According to MACE-MPA-0 (machine-learned potential), La3YAl4S12 (Pm) has a volume of 20 A^3/atom.
At the HSE06 level, Sr2SnPbSi (Pm) (on the lattice of Sr2SnSiGe) shows a calculated band gap of 0.0 eV.
At the PBEsol level, InGaAl4N6 (P3m1) shows an elastic stiffness c13 of 100.3 GPa, an elastic stiffness c33 of 359.2 GPa, an elastic stiffness c44 of 82.53 GPa, a Hill-averaged Poisson ratio of 0.274, an empirically predicted hardness H_V of 14.80 GPa and a polycrystalline longitudinal sound velocity of 8.300 km/s.
At the PBEsol level, La3Bi6SbAs2 (C2/m) (+1% biaxial strain in the (010) plane) shows a volume of 28 A^3/atom.
At the PBEsol level, Hf2S (P63/mmc) (+1.5% biaxial strain in the (0001) plane, other dimensions held) shows a wavenumber of the lowest-lying optical phonon at the Brillouin zone centre (negative if imaginary) of 74.95 cm^-1.
At the rVV10 level, Sn2S3Se (Pm) shows a wavenumber of the lowest-lying optical phonon at the Brillouin zone centre (negative if imaginary) of 63.74 cm^-1.
According to r²SCAN+D3(BJ)+SOC, 1T-VSe2 has a magnetization M of 0.4 Bohr magnetons per atom.
At the HSE06 level, MgCdZnO3 (P3m1) (at 5 GPa) shows a calculated band gap of 1.9 eV.
At the HSE06 level, SrAl2O4 (Pnma) shows a calculated band gap of 6.3 eV. Experiment gives SrAl2O4 (P21) a band gap of 6.5 eV.
At the HISS level, TiS (P63/mmc) shows a wavenumber of the lowest-lying optical phonon at the Brillouin zone centre (negative if imaginary) of 266.6 cm^-1.
At the HSE06 level, CaAs2O6 (C2/m) shows a volume of 15 A^3/atom.
According to TASK, Ge2BiSbSe5 (Cm) has a calculated band gap of 0.2 eV.
At the rVV10 level, C40 NbSi2 (P6222) shows a DOS near E_F (about ±0.2 eV) of 0.387 states/eV per atom.
According to HSE06, Ca2AlSn3Ge4 (Cm) (remark: doubtful: the cell and its end members may not have kept one structure) has a formation energy referenced to the P-3m1 phases of CaAl2Ge2 and CaSn2Ge2 of 33.06 meV/atom.
At the r²SCAN+D3(BJ)-ATM level, V2Rh2ZnIn (P4mm) shows a formation energy referenced to the P4/nmm phases of VRhZn and VRhIn of 52.58 meV/atom.
According to PET-MAD-S 1.6 (machine-learned potential), Al3AsSb2 (P3m1) (-1.6% biaxial strain in the (0001) plane) has a strain energy per atom of 5.324 meV/atom and a ⟨σ_∥⟩ (tension positive) of -1.993 GPa.
According to r2SCAN, hexagonal diamond Si (P63/mmc) (+0.5% uniaxial strain along [0001]) (remark: without LO-TO splitting) has a highest phonon wavenumber at q = 0 (without LO–TO splitting) of 513 cm^-1. Experiment gives unstrained Si (4-layer polytype, P63/mmc) a highest zone-centre phonon of 516 cm⁻¹ (powder, Raman at room temperature).
At the PBEsol+SOC level, VNi2 (Cmcm) shows a DOS near E_F (about ±0.2 eV) of 0.867 states/eV per atom, a maximum site-projected spin moment of 0.384 μ_B and a maximum absolute local orbital moment of 0.001 μ_B.
At the mBEEF level, CsWBr6 (R-3m) (+1.5% biaxial strain in the (0001) plane) shows a volume of 38 A^3/atom.
According to HSE06, SrRhGe3 (I4mm) (at 5 GPa) has a wavenumber of the lowest-lying optical phonon at the Brillouin zone centre (negative if imaginary) of 108.8 cm^-1.
At the PBEsol level, Cd2Mg2S3Se (Pmm2) shows a Voigt–Reuss–Hill shear modulus of 16.91 GPa, a VRH-averaged elastic modulus E of 46.13 GPa, a Hill-averaged Poisson ratio of 0.364, a polycrystalline longitudinal sound velocity of 4.555 km/s and a shear sound speed (polycrystalline) of 2.106 km/s.
According to r2SCAN, η-AuSn4 (Ccce) (+1.5% uniaxial strain along [100]) has a DOS near E_F (about ±0.2 eV) of 0.414 states/eV per atom and a longitudinal stress in uniaxial tension (+) or compression (−) of 0.779 GPa.
According to DD-PBE0, RbScTe2 (P63/mmc) has a calculated band gap of 1.7 eV.
At the rVV10 level, solid hydrogen peroxide (HO) (at 4 GPa) shows a volume of 7 A^3/atom. Experimentally, HO (P41212) at ambient pressure has a volume of 8.24 Å³/atom (diffraction).